HSE predicts that the Rh-Pt compound Rh$_5$Pt in P4/mmm (on the lattice of Pd5Pt) (remark: doubtful: it relaxed to a cell whose proportions differ from the given one's by over 8%; without LO-TO splitting) has a highest phonon wavenumber at q = 0 (without LO–TO splitting) of 200 cm⁻¹.
MACE-MPA-0 (machine-learned potential) predicts that the Mg-Rh-Ga compound Mg$_3$RhGa$_2$ in Immm (-2% uniaxial strain along [100]) (remark: doubtful: it relaxed to a cell whose proportions differ from the given one's by over 8%) has a volume of 18.2 A^3/atom.
r²SCAN gives stannite Cu2MnSnSe4 in I-42m (-1% biaxial strain in the (001) plane) a softest optical mode frequency at q = 0 (negative if unstable) of 54.24 cm⁻¹.
GGA-PBEsol gives Hf$_4$C$_3$O in Cmmm a softest optical mode frequency at q = 0 (negative if unstable) of 125.8 cm⁻¹, a dimensionless electron–phonon coupling λ$_{el}$-ph of 0.362 and a 300 K electron mean free path of 10.79 nm.
r2SCANh predicts that Cs$_3$ClI$_2$ in P-3m1 has a calculated direct gap E$_g$,dir of 5.006 eV.
r2SCAN+D3(BJ)-ATM gives Cd$_5$MgS$_4$Se$_2$ in Pmm2 (remark: doubtful: it includes the strain energy of another functional's geometry) a ΔE$_f$ of -0.94 eV/atom.
GGA-PBEsol gives ScHfZr3 in Cm (+0.8% biaxial strain in the (001) plane) a softest optical mode frequency at q = 0 (negative if unstable) of 92.03 cm⁻¹.
r²SCAN predicts that MgNi2Al in Fm-3m has a bulk modulus B$_0$ of 137 GPa.
OFR2 gives the scandium indium nitride Sc$_3$InN$_4$ in Pm-3m (at 6 GPa) a volume of 11.3 A^3/atom.
r2SCAN+SOC gives Zn$_2$STe in I-42d a calculated electronic band gap of 1.88 eV. In the lab, ZnS0.5Te0.5 (alloy) shows a band gap of 2.36 eV.
HSE gives the barium lutetium oxide Ba$_3$Lu$_4$O$_9$ in R32 a calculated electronic band gap of 4.77 eV. In experiments on Ba3Lu4O9 (R3), the band gap is 5.64 eV (powder, diffuse reflectance).
r²SCAN predicts that the cesium gold copper arsenide Cs$_4$AuCuAs$_2$ in C2/m (+0.75% uniaxial strain along [100]) has a softest optical mode frequency at q = 0 (negative if unstable) of 34.26 cm⁻¹.
r²SCAN predicts that Al$_6$PAs$_2$Sb$_3$ in P3m1 has a reciprocal of the direction-averaged inverse hole effective mass of 0.294 m₀.
GGA-PBEsol predicts that Fr$_2$Rb$_4$IBr$_5$ in C2/m has a polycrystalline transverse sound velocity of 1.208 km/s and an elastic-constant Debye temperature T$_D$ of 113.4 K.
B1WC gives Cd4Zn2SeS3Te2 in C2 a calculated electronic band gap of 1.31 eV.
PET-OMAD-S (machine-learned potential) gives V$_2$NAs in P6$_3$/mmc (remark: without LO-TO splitting) a highest phonon wavenumber at q = 0 (without LO–TO splitting) of 592 cm⁻¹.